* Cd$_{2}$Hg$_{2}$ZnSe$_{5}$ (cadmium mercury zinc selenide) in Imm2: DFT-HSE06 calculated E$_{g}$^dir 0.769 eV
* HfPdCuIn in F-43m, +4.5% biaxial strain in the (110) plane, other dimensions held: DFT-HSE06 softest optical mode frequency at q = 0 (negative if unstable) 71.20 1/cm
* SnPbGe$_{4}$S$_{2}$Te$_{4}$ in Cm: DFT-r2SCAN softest optical mode frequency at q = 0 (negative if unstable) 39.65 1/cm
* Sc2Co3Ga in R-3m, at 10 GPa: DFT (LDA) (remark: without LO-TO splitting) highest phonon wavenumber at q = 0 (without LO–TO splitting) 411 1/cm
* Rb$_{2}$TiCl$_{4}$Br$_{2}$ in I4/mmm, +1.6% (001) biaxial strain: DFT-PBEsol volume per atom 29 Å^3/atom
* CuSeO$_{3}$ (copper selenite) in P$\bar{1}$: rVV10 (remark: not the ground state) largest local spin magnetic moment μ$_{spin}$ 0.590 Bohr magnetons [measured: CuSeO3 (P21/c): ordered moment 0.73 μB (for Cu, the larger of two copper sites' moments, at 1.5 K, by neutron diffraction, on a powder and a single crystal)]
* Ba2Mg2TeSe3 in Pm: DFT-PBEsol static relative permittivity 16
* Ni-Pd-Sn compound Ni$_{2}$PdSn in Cmcm, in the Ni$_{2}$AuSn lattice: rSCAN near-Fermi-level density of states (DOS, window half-width ≈ 0.2 eV) 0.630 states/eV per atom
* Ba$_{2}$CaB$_{2}$S$_{6}$ in C2/m: DFT-HSE06 formation energy -1.5 eV/atom
* Sr-Co-Ru compound Sr$_{8}$Co$_{3}$Ru in Pm$\bar{3}$m, in the Sr$_{8}$RuIr$_{3}$ lattice: MACE-MPA-0 (machine-learned potential) (remark: without LO-TO splitting) highest phonon wavenumber at q = 0 (without LO–TO splitting) 117 1/cm
* K$_{2}$RbBiF$_{6}$ (potassium rubidium bismuth fluoride) in R3, +2% (11$\bar{2}$0) biaxial strain: DFT-r2SCAN length of lattice vector c 16.52 Å, crystal density 3.839 g/cm³, ⟨d$_{NN}$⟩ 2.386 Å, minimum distance from K to its nearest neighbors 2.612 Å, longest K bond length in the first coordination shell 2.745 Å, perpendicular strain ε$_{⊥}$ along the (11$\bar{2}$0) normal -2.011 %
* Ca$_{2}$MgTe$_{3}$ (calcium magnesium telluride) in Cc: r²SCAN-L volume per atom 40 Å^3/atom